PET-OMat-S (machine-learned potential) run on YSc2Ga3N6 (space group C2) finished: formation energy = -0.90 eV per atom
PBE run on Zr2Nb2WRe (space group C2/m) finished: volume = 19.2 Å³ per atom
PBE run on TaNbO5 (space group Pmn2_1), +2.4% (001) biaxial strain, out-of-plane dimension fixed finished: mean distance to the nearest neighbour = 1.889 Å, shortest distance from Ta to its first shell of neighbours = 1.833 Å, longest distance from Ta to its first shell of neighbours = 2.213 Å
PET-OMAD-S (machine-learned potential) run on TaW (space group Cmmm) finished: volume = 16.5 Å³ per atom
rSCAN run on rock-salt lanthanum arsenide (space group Fm-3m), ε_[111] = +0.5%, uniaxial finished: energy relative to the unstrained cell = 0.177 meV/atom, uniaxial stress, positive in tension = 0.430 GPa
PBEsol run on lutetium tantalate (space group I-4m2) finished: volume = 14.2 Å³ per atom; vs lab value: LuTaO4 (P2/c): volume 11.92 Å³/atom (diffraction)
PET-MAD-S 1.6 (machine-learned potential) run on In6SbAs2P3 (space group P31m), -1% biaxial strain in the (0001) plane finished: energy relative to the unstrained cell = 2.132 meV/atom, mean in-plane stress, positive in tension = -1.234 GPa
MACE-MPA-0 (machine-learned potential) run on germanium monosulfide (space group R3m), ε_[0001] = +2%, uniaxial finished: volume = 21.2 Å³ per atom; vs lab value: unstrained GeS (Pnma): volume 20.48 Å³/atom (diffraction)
PBEsol run on ScGa3O6 (space group Cm), biaxial ε_∥ = +2.4%, (001) plane finished: energy relative to the unstrained cell = 6.972 meV/atom, mean in-plane stress, positive in tension = 4.321 GPa
r2SCAN+rVV10 run on Hf2S3Se (space group P3m1), -1.5% biaxial strain in the (0001) plane finished: theoretical band gap = 0.54 eV
PET-OMat-S (machine-learned potential) run on SrMnP2 (space group P4/nmm) (remark: not the ground state) finished: formation energy = -0.72 eV per atom
PBE run on LuMnNi4In2 (space group R-3m), +1.6% (0001) biaxial strain, out-of-plane dimension fixed finished: mean distance to the nearest neighbour = 2.613 Å, shortest distance from Ni to its first shell of neighbours = 2.540 Å, longest distance from Ni to its first shell of neighbours = 3.108 Å